Calculated properties

In4ZnMgO8 in F-43m was studied in r2SCAN+rVV10, where its electron effective mass equals 0.24 electron masses.
Within HSE06, WRu3Ga2 in P4/mmm is found to have a calculated band gap of 0.00 eV.
Ir2MoTi3 in Cmmm (+0.5% biaxial strain in the (001) plane) was studied in HSE06, where its calculated band gap equals 0.00 eV.
CuPt in Pmma was studied in SevenNet-l3i5 (machine-learned potential), where its volume equals 13.8 Å³ per atom.
Within HSEsol, PtRu2 in P-6m2 is found to have a lowest optical phonon at the zone centre (negative if imaginary) of 62.15 cm⁻¹.
Within SevenNet-0 (machine-learned potential), BaScGeF in P4/nmm is found to have a formation energy of -1.84 eV per atom.
Al3Cu2Ni in Cmmm (on the lattice of PtCu2Al3) was studied in r2SCAN, where its mean distance to the nearest neighbour equals 2.591 Å and its mean distance from the Ni site to its 12 nearest neighbours equals 2.677 Å.
GaIn3As4 in P-3m1 was studied in HSE06, where its calculated band gap equals 0.00 eV. As measured, In0.75Ga0.25As (alloy, F-43m) has a band gap of 0.57 eV (12 K, band-to-band photoluminescence peak).
Within HSE06, Sc2B2O4SeS in Cm is found to have a calculated band gap of 2.84 eV.
Within LDA, CuRu2Sc3 in P4/mmm (on the lattice of Ti3Ru2Cu) is found to have a density of states within about 0.2 eV of the Fermi level of 0.562 states/eV per atom.
Hf2N2Se in P-3m1 was studied in HSEsol, where its calculated smallest direct gap equals 2.741 eV.
TaNb3 in Fm-3m was studied in r2SCAN, where its volume equals 18.0 Å³ per atom.
CaY2SnO6 in R3 was studied in HSE06, where its lattice constant a equals 5.664 Å, its lattice constant c equals 14.95 Å, its density equals 5.188 g/cm³, its mean distance to the nearest neighbour equals 2.133 Å, its shortest distance from O to its first shell of neighbours equals 2.063 Å and its longest distance from O to its first shell of neighbours equals 2.462 Å.
Within r2SCAN, HfAu4 in I4/m (+0.5% uniaxial strain along [001]) is found to have a volume of 17.8 Å³ per atom.
Within TM, A15 V3Ge in Pm-3n (+3.6% shear strain between [001] and [110]) is found to have a density of states within about 0.2 eV of the Fermi level of 1.433 states/eV per atom, an energy relative to the unstrained cell of 3.117 meV/atom and a shear stress of 1.980 GPa.
Within TASK, MgTe in R-3m (-2% uniaxial strain along [11-20]) is found to have a calculated smallest direct gap of 4.133 eV. In experiments on unstrained MgTe (F-43m), the band gap is 3.6 eV.
KNaTl2I4 in P2/m was studied in PBEsol, where its bulk modulus equals 16 GPa.
Within rVV10, W3ZrS7Se in P3m1 is found to have a calculated band gap of 0.00 eV.
SrCsH2F in P4/mmm (at 0.5 GPa) was studied in r2SCAN+D3(BJ)-ATM, where its volume equals 21.7 Å³ per atom.
Within PBEsol+U, Zn2BeMgO4 in P3m1 is found to have a calculated smallest direct gap of 2.410 eV.
Within PBEsol, Ta4Nb3 in I4/mmm is found to have a density of states within about 0.2 eV of the Fermi level of 1.384 states/eV per atom, a shear modulus (Hill average) of 55.39 GPa, a Young's modulus (Hill average) of 151.9 GPa, an elastic constant C11 of 279.7 GPa, an elastic constant C12 of 155.4 GPa and an elastic constant C13 of 155.9 GPa.
rhombohedral zinc indium sulfide was studied in r2SCAN+D3(BJ)-ATM, where its calculated smallest direct gap equals 0.570 eV. Experimentally, it has a band gap of 2.86 eV (single crystal, optical absorption at room temperature).
Within r2SCAN, TlKSeS in Ima2 (+2.25% uniaxial strain along [010], other dimensions held) is found to have a lowest optical phonon at the zone centre (negative if imaginary) of 40.98 cm⁻¹, a mean electronic relative permittivity of 5.867 and a long-wavelength refractive index (mean over directions) of 2.422.
wolframite nickel tungstate was studied in TASK (remark: not the ground state), where its largest spin moment on one atom equals 1.710 μB. Experiment gives it an ordered moment of 2.25 μB (single crystal, for Ni, single-crystal neutron diffraction).
Within revTPSS, Zn6S3Te2Se in C2 (remark: doubtful: it includes the strain energy of another functional's geometry) is found to have an energy of mixing from Zn2STe and Zn2SSe in the P-4m2 structure of 2.799 meV/atom.
Within PBEsol, Zr4GeSi in I422 is found to have a bulk modulus of 132 GPa.
Within r2SCAN+D3(BJ), NbP2 (niobium diphosphide) in C2/m (+1% biaxial strain in the (001) plane) is found to have a volume of 16.0 Å³ per atom.
Within rev-vdW-DF2, PdKCsGe2 in P-6m2 (remark: without LO-TO splitting) is found to have a highest zone-center phonon of 358 cm⁻¹.
SnAu5 in P-1 was studied in PBEsol, where its volume equals 17.9 Å³ per atom. When SnAu5 (R32) is measured, the volume is 17.88 Å³/atom (diffraction).
SiP (silicon phosphide) in R3m was studied in r2SCAN+D3(BJ), where its formation energy equals -0.17 eV per atom. Experiment gives SiP (Cmc21) a formation enthalpy of -61.9 kJ/mol, or -0.321 eV/atom (298 K).
Within LDA, FeB2 in P6/mmm (remark: doubtful) is found to have a volume of 6.8 Å³ per atom. In the lab, FeB2 (P6/mmm) shows a volume of 8.12 Å³/atom (diffraction).
Al2Mo2C in P6_3/mmc was studied in PET-OMAD-S (machine-learned potential), where its lowest optical phonon at the zone centre (negative if imaginary) equals -87.60 cm⁻¹.